Computed values

Calculations on WMoS2Se2 (P3m1) (-1% biaxial strain in the (0001) plane) with PBE+D3(BJ) yield a (0001) out-of-plane strain of 0.368 %.
With PET-OMat-S (machine-learned potential), we obtain for GeSiV (F222) a Hill-averaged shear modulus GH of 112.8 GPa, a Hill Young's modulus EH of 271.9 GPa, a polycrystalline Poisson's ratio ν (Hill average) of 0.206, a longitudinal wave velocity of the polycrystalline aggregate of 7.077 km s⁻¹, an isotropic aggregate VS of 4.307 km s⁻¹ and a Debye temperature from elastic constants of 590.4 K.
With PET-OMat-S (machine-learned potential), we obtain for HgPbS2 (P-4m2) (remark: doubtful: the cell is unstable against strain in DFT) an elastic modulus C11 of 51.70 GPa, an elastic modulus C12 of 31.61 GPa, an elastic modulus C13 of 37.84 GPa, an elastic modulus C33 of 49.33 GPa and an elastic modulus C44 of -13.40 GPa.
Calculations on MnTe (P63/mmc) with GGA-PBEsol (remark: not the ground state; doubtful) yield a net spin moment of 1.85 μB per atom.
With PW91, we obtain for CuLiNiTi (P4mm) (remark: doubtful: it includes the strain energy of another functional's geometry) a ΔHf of -0.12 eV atom⁻¹.
Calculations on Ge2NiSi2Zr (C2) with PET-OMat-S (machine-learned potential) yield a lowest zone-centre optic mode frequency (negative when imaginary) of -44.77 cm⁻¹.
With PW91, we obtain for ordered Si0.5Ge0.5 (R-3m) (-0.75% biaxial strain in the (0001) plane) an average volume per atom of 21.8 Å3/atom.
With vdW-DF-cx, we obtain for BaCaO6Ti2 (Fm-3m) (-0.75% biaxial strain in the (111) plane) (remark: doubtful: the result may have an error that comes from the set-up or the analysis) an average electron effective mass of 0.57 m0.
With GGA-PBE, we obtain for SrCaRu2O6 (I-42m) (+1.5% uniaxial strain along [100]) a net spin moment of 0.38 μB per atom.
Calculations on Al2BiLaO6 (R32) with optB88-vdW yield a theoretical band gap Eg of 2.58 eV.
With GGA-PBEsol, we obtain for AlAs3In2 (P3m1) a theoretical direct band gap of 0.170 eV.
With GGA-PBE, we obtain for HgIn (R-3m) a theoretical band gap Eg of 0.00 eV. As measured, it has a band gap of 0 eV (a metal, no gap).
Calculations on WMo6C7 (Cm) (+2% biaxial strain in the (100) plane, other dimensions held) with GGA-PBE (remark: doubtful) yield an elastic strain energy of 20.70 meV atom⁻¹.
Calculations on Ca3Hf2O9Zr (P4/mmm) with GGA-PBEsol (remark: without LO-TO splitting) yield a highest phonon wavenumber at q = 0 (without LO–TO splitting) of 829 cm⁻¹.
Calculations on arsenic mononitride (Cmc21) with DFT-LDA yield a theoretical band gap Eg of 1.09 eV.
With GGA-PBEsol, we obtain for Be3Cd3S5Se (P3m1) (+1% uniaxial strain along [0001]) an average volume per atom of 19.7 Å3/atom.
Calculations on Ba3CoO6Sc (R-3c) with PBE+U yield a ΔHf of -2.88 eV atom⁻¹.
With rev-vdW-DF2, we obtain for Hf2VTiSi4 (Pm) (remark: doubtful: it includes the strain energy of another functional's geometry) a ΔHf of -0.63 eV atom⁻¹.
With MACE-MPA-0 (machine-learned potential), we obtain for ordered Mg0.8Zn0.2O (I4/mmm) an average volume per atom of 9.8 Å3/atom.
With r²SCAN, we obtain for ordered Zr0.5Ti0.5N (C2/m) a density of electronic states g(E) within roughly 0.4 eV on either side of the Fermi level of 0.384 states/eV per atom.
With HSE06@PBE, we obtain for O2SnZn (Cm) a theoretical direct band gap of 2.239 eV.
Calculations on MgO6Sn2Zn (Cm) with GGA-PBE yield a ΔHf of -1.76 eV atom⁻¹.
With MACE-MPA-0 (machine-learned potential), we obtain for C8TaTi6W (P2/m) an average volume per atom of 10.3 Å3/atom.
With GGA-PBEsol, we obtain for BiHgIn2Mg2 (Pm) an average nearest-neighbor distance at the 12-coordinate Bi site of 3.312 Å.